Q: What does HSE give for Ag₂Dy₂Ba₃O₅Te₂ (Cmc2₁, No. 36) (remark: 4f levels left out)?
A: The computed Eg^dir is 2.64 eV.

Q: What does r2SCAN+U give for Ni7O8 (Cmmm)?
A: The computed Eg^dir is 1.06 eV.

Q: What does HSE give for Ge₂AsTe₂ (R3m, No. 160)?
A: The computed Eg^dir is 0.50 eV.

Task: estimate the HSE result for InNdO₃ (P6₃cm, No. 185) (remark: 4f levels left out).
Answer: computed Eg^dir 3.83 eV
Experimentally, InNdO3 (orthorhombic perovskite, Pnma) has a band gap of 4.13 eV (ceramic, diffuse reflectance spectroscopy).

Task: estimate the r²SCAN result for Al3Te5 (P21/c).
Answer: computed Eg^dir 0.86 eV

Q: What does HSE give for TmBN2 (R-3m) (remark: 4f levels left out)?
A: The computed Eg^dir is 4.64 eV and the computed Eg (with SOC) is 3.98 eV.

Task: estimate the HSE result for Sn₄CaTe₅ (Cmmm, No. 65).
Answer: computed Eg^dir 0.68 eV

Q: What does HSE give for GaAgTeS (Cc, No. 9)?
A: The computed Eg^dir is 1.58 eV.

Q: What does HSE give for WO₃ (P6, No. 168)?
A: The computed Eg^dir is 3.96 eV, the density is 6.76 g/cc and the signed distance to the hull of all other phases (positive above) is 12 meV/atom.
When WO3 (P21/c) is measured, the smallest direct gap is 3.5 eV (direct optical gap, photoelectrochemical) and the density is 7.16 g/cm³ (crystalline, approximate).

Q: What does r2SCANh give for Ca₃Sb₂ (P3̄m1, No. 164)?
A: The computed Eg^dir is 2.40 eV, the density is 3.55 g/cc and the signed distance to the hull of all other phases (positive above) is 20 meV/atom.

Q: What does HSEsol give for NiCuO₂ (I4₁/amd, No. 141)?
A: The computed Eg^dir is 3.50 eV, the density is 6.95 g/cc and the signed distance to the hull of all other phases (positive above) is 20 meV/atom.

Task: estimate the HSE result for Ga2Se5 (P21212).
Answer: computed Eg^dir 1.90 eV and computed Eg (with SOC) 1.87 eV

Task: estimate the HSE result for Sc₂S₃ (Immm, No. 71).
Answer: computed Eg^dir 2.70 eV
When Sc2S3 (Fddd) is measured, the band gap is 2.8 eV.

Q: What does HSE give for Sn₂ZrO₆ (Pnnm, No. 58)?
A: The computed Eg^dir is 3.61 eV and the computed Eg (with SOC) is 3.61 eV.

Q: What does HSE give for InSbTe (Pnma)?
A: The computed Eg^dir is 0.77 eV.

Q: What does HSE give for Y₃O₄Br (Cmcm, No. 63)?
A: The computed Eg^dir is 5.44 eV.